| Formula | Space group | System | Functional | Remark | ω_max(Γ) [1/cm] | experimental value |
|---|---|---|---|---|---|---|
| zinc-blende InP | F-43m | +3.6% shear strain between [110] and [001] | GFN1-xTB (tight binding) | without LO-TO splitting | 336 | unstrained InP (zinc blende (B3), F-43m): highest zone-centre phonon 306.9 cm⁻¹ (confocal micro-Raman) |